First-principles data

According to DFT-PBEsol, ScSbSe₃ [#11] has a hole conductivity effective mass (directional harmonic mean) of 0.427 m_0, a Voigt–Reuss–Hill shear modulus of 14.32 GPa, a VRH-averaged elastic modulus E of 36.55 GPa, a maximum zone-centre vibrational frequency of the computational cell of 273.5 cm^-1, an isotropic Poisson ratio (VRH) of 0.276 and a speed of sound (longitudinal, polycrystalline) of 3.026 km s⁻¹.
At the DFT (LDA) level, ZnYSr [#129] shows a density of states within about 0.2 eV of the Fermi energy of 1.253 states/eV per atom.
According to WC, In₄AuCuSc₆ [#139] (ε_biax = +3% in the (001) plane) has a density of states within about 0.4 eV of the Fermi energy of 0.826 states/eV per atom.
At the DFT-r2SCAN level, PbGe2Si2 [Imm2] shows a crystal density of 5.485 g/cm^3, an average distance from each atom to its closest neighbor of 2.482 angstrom, a lattice constant a of 4.099 angstrom, a length of lattice vector b of 4.102 angstrom, a unit cell dimension c of 29.43 angstrom and an average distance from the Pb site to its 4 nearest neighbors of 2.647 angstrom.
According to SCAN+rVV10, InLiAs [#164] (remark: doubtful: the cell isn't fully relaxed) has a formation energy from the elements of -0.52 eV/atom.
At the DFT-r2SCAN level, hexagonal-diamond Ge [#194] shows a C44 of 45.74 GPa, an isotropic Poisson ratio (VRH) of 0.195, a speed of sound (longitudinal, polycrystalline) of 5.227 km s⁻¹, a shear sound speed (polycrystalline) of 3.216 km s⁻¹ and a Debye temperature from elastic constants of 372.4 K. Measurements on Ge (3-layer polytype, Fd-3m) find a Debye temperature of 360 K (calorimetric, fitted where Cm = half of 3R). Measurements on Ge (Fd-3m) find a Poisson's ratio of 0.278 (close to -s12/s11, cube-axis value), a longitudinal speed of sound of 5.41 km/s and a transverse speed of sound of 3.18 km/s (298 K, quasi-isotropic).
According to SCAN+rVV10, SnHgSe [#67] (ε_biax = +2% in the (001) plane) has a density of states within about 0.2 eV of the Fermi energy of 0.106 states/eV per atom and an average in-plane normal stress (+ tensile, − compressive) of 1.825 GPa.
According to DFT-r2SCAN, Cu₂W [#191] (in the TiCu₂ lattice) (remark: without LO-TO splitting) has a highest-frequency Γ mode without LO–TO splitting of 256 cm^-1.
At the DFT-HSE06 level, ZrRu4Al3 [P4/mmm] shows a bulk modulus of 214 GPa.
According to PET-OMat-S (machine-learned potential), Hg₃Zn₅S₈ [#156] has a Voigt–Reuss–Hill shear modulus of 24.32 GPa, a VRH-averaged elastic modulus E of 64.14 GPa, a C11 of 87.07 GPa, a C12 of 42.77 GPa, a C13 of 38.72 GPa and a C33 of 120.3 GPa.
According to WC, GaLuSe₂ [#166] has an atomic volume of 24.8 Å^3/atom.
At the MACE-MPA-0 (machine-learned potential) level, Mg3AlGaS6 [R3m] shows a Voigt–Reuss–Hill shear modulus of 17.15 GPa, a VRH-averaged elastic modulus E of 46.77 GPa, a C11 of 82.45 GPa, a C12 of 46.23 GPa, a C13 of 41.09 GPa and a C33 of 91.15 GPa.
At the r2SCAN+D3(BJ)-ATM level, sinoite (Si₂N₂O) (ε_biax = -1.6% in the (100) plane) shows a strain energy of 5.378 meV atom⁻¹ and an average in-plane normal stress (+ tensile, − compressive) of -4.586 GPa.
At the DFT-PBEsol level, GaAlP2 [I-42d] shows a lowest zone-center optical phonon frequency (negative if imaginary) of 109.2 cm^-1, a mean κ_lat (T = 300 K) of 39.88 W m-1 K-1, a lattice thermal conductivity perpendicular to the c axis at 300 K of 40.01 W m-1 K-1, a c-axis phonon thermal conductivity κph at T = 300 K of 39.61 W m-1 K-1 and a lattice thermal conductivity (κxx + κyy + κzz)/3 at 300 K with one isotope per element of 40.52 W m-1 K-1.
According to LDA+U, Ba3Ti2SnO9 [P-3m1] (remark: doubtful) has a me* of 1.32 m_0.
According to DFT-HSE06, ZnCd₅SeS₃Te₂ [#8] has a lattice constant a of 15.87 angstrom, a length of lattice vector b of 4.304 angstrom, a unit cell dimension c of 10.24 angstrom, a crystal density of 5.205 g/cm^3, an average distance from each atom to its closest neighbor of 2.548 angstrom and a lattice parameter β (conventional cell) of 105.1 °.
At the sX-LDA level, PtRhLaCa [#38] shows a theoretical electronic band gap of 0.00 eV.
At the DFT-PBEsol level, Ni2CuSn [I4/mmm] shows an atomic volume of 12.8 Å^3/atom. Measurements on Ni2CuSn (Fm-3m) find a volume of 13.05 Å³/atom (diffraction).
According to DFT-r2SCAN, GaRh₂Li [#225] has a theoretical electronic band gap of 0.00 eV.
According to PET-OMAD-S (machine-learned potential), GaSc₃N₄ [#65] (ε_biax = -1.5% in the (010) plane) has a lowest zone-center optical phonon frequency (negative if imaginary) of 68.72 cm^-1.
At the DFT-PBEsol level, Cu₂ScBaGe₂ [#164] shows a formation energy from the elements of -0.59 eV/atom.
At the DFT-PBEsol level, SnHg₂GeAsP₃ [#1] shows a formation energy from the elements of 0.01 eV/atom.
At the PET-OMAD-S (machine-learned potential) level, Cd₄ZnS₂Se₃ [#160] (ε_biax = +2% in the (0001) plane, all other strains zero) shows a strain energy of 7.532 meV atom⁻¹ and an average in-plane normal stress (+ tensile, − compressive) of 2.250 GPa.
At the DFT-r2SCAN level, Cs2Y2S3Te [P3m1] (-3% biaxial strain in the (0001) plane) shows a strain component in the direction normal to (0001) of 1.664 %.